Q: What does MACE-MPA-0 (machine-learned potential) give for beta-trigermanium tetranitride (under 15 GPa pressure)?
A: The average volume per atom is 11.8 Å³/atom.

Task: estimate the GGA-PBEsol result for KAg$_3$ZrSe$_4$ (space group P$\bar{4}$3m, #215) (under uniaxial strain of +0.8% in the [110] direction).
Answer: average volume per atom 28.9 Å³/atom

Task: estimate the optB86b-vdW result for Ge2As2O (space group Cmc21).
Answer: average volume per atom 21.0 Å³/atom

Task: estimate the GGA-PBEsol result for ordered Cd$_{0.2}$Zn$_{0.8}$S$_{0.2}$Se$_{0.8}$ (space group I$\bar{4}$m2, #119).
Answer: average volume per atom 22.7 Å³/atom

Task: estimate the optPBE-vdW result for Sn$_2$HfTe$_6$ (space group C2/m, #12).
Answer: average volume per atom 33.4 Å³/atom

Q: What does r2SCAN+SOC give for CsMgCuSe$_2$ (space group Cmme, #67)?
A: The average volume per atom is 29.0 Å³/atom.

Task: estimate the GGA-PBEsol result for Sc$_2$IrCu (space group Fm$\bar{3}$m, #225) (biaxially strained by +1.6% in the (110) plane).
Answer: average volume per atom 16.6 Å³/atom

Task: estimate the r²SCAN result for ordered Ga$_{0.5}$Al$_{0.5}$P$_{0.75}$Sb$_{0.25}$ (space group C2, #5) (under 6 GPa pressure).
Answer: average volume per atom 20.9 Å³/atom

Q: What does PET-OMAD-S (machine-learned potential) give for SiC$_3$ (space group P31m, #157)?
A: The average volume per atom is 8.0 Å³/atom.

Q: What does SevenNet-0 (machine-learned potential) give for RuPdP (space group F$\bar{4}$3m, #216)?
A: The average volume per atom is 14.8 Å³/atom.

Q: What does r²SCAN give for calcium zinc oxysulfide (space group P6$_3$mc, #186) (under uniaxial strain of -1.5% in the [11$\bar{2}$0] direction)?
A: The average volume per atom is 17.2 Å³/atom.

Task: estimate the r2SCAN+rVV10 result for TaNbCo6Al4 (space group I4/mmm).
Answer: average volume per atom 12.0 Å³/atom

Q: What does MACE-MPA-0 (machine-learned potential) give for HfTi$_2$Ag$_2$NiAl$_3$ (space group Amm2, #38)?
A: The average volume per atom is 16.4 Å³/atom.

Q: What does BEEF-vdW give for In2GaP2As (space group I-4m2) (+3% biaxial strain in the (001) plane)?
A: The average volume per atom is 26.5 Å³/atom.

Task: estimate the CAM-B3LYP result for zinc silicon nitride (space group R3m, #160) (under 6 GPa pressure).
Answer: average volume per atom 10.2 Å³/atom

Task: estimate the DFT-LDA result for ordered Ge$_{0.125}$Si$_{0.875}$ (space group Pmm2, #25).
Answer: average volume per atom 19.9 Å³/atom

Q: What does DFT-LDA give for TaNb$_5$N$_6$ (space group P$\bar{6}$, #174)?
A: The average volume per atom is 11.3 Å³/atom.

Q: What does HSE give for Ta$_4$Nb$_3$ (space group P6/mmm, #191) (biaxially strained by -1.2% in the (0001) plane)?
A: The average volume per atom is 18.1 Å³/atom.

When unstrained Nb3In (Pm-3n) is measured, the volume is 18.64 Å³/atom (diffraction).
Task: estimate the r²SCAN result for beta-W-type Nb$_3$In (biaxially strained by -1% in the (110) plane).
Answer: average volume per atom 18.7 Å³/atom

Q: What does WC give for Si$_2$GeP$_4$ (space group Imma, #74)?
A: The average volume per atom is 17.9 Å³/atom.

Task: estimate the PET-MAD-S 1.6 (machine-learned potential) result for FrCs$_2$I$_3$Cl$_6$ (space group C2/m, #12).
Answer: average volume per atom 35.7 Å³/atom

Task: estimate the PET-MAD-S 1.6 (machine-learned potential) result for Cd2Zr3O8 (space group C2/m) (-1.6% uniaxial strain along [001]).
Answer: average volume per atom 14.1 Å³/atom

Q: What does r²SCAN give for ScNaSe$_2$ (space group R3m, #160)?
A: The average volume per atom is 25.6 Å³/atom.

In experiments on SnTe (Fm-3m), the volume is 31.45 Å³/atom (diffraction).
Q: What does r2SCAN+rVV10 give for stannous telluride (space group R$\bar{3}$m, #166)?
A: The average volume per atom is 33.6 Å³/atom.